NiS (R3m): theory against experiment

Formation energy: calculated: r2SCAN -0.342 eV/atom | expt.: -82 kJ/mol, or -0.425 eV/atom (formation enthalpy, millerite, 298.15 K); -84.9 kJ/mol, or -0.44 eV/atom (formation enthalpy, millerite, 298.15 K); -84.868 kJ/mol, or -0.4398 eV/atom (formation enthalpy, millerite, 298.15 K)
Density: calculated: r2SCAN 5.02 g/cm³ | expt.: 5.36 g/cm³ (millerite)
Cohesive energy: calculated: r2SCAN 4.15 eV/atom | expt.: 4.12 eV per atom (millerite)
Volume: calculated: r2SCAN 15.02 Å³/atom | expt.: 14.02 Å³/atom (diffraction); 13.96 Å³/atom (diffraction)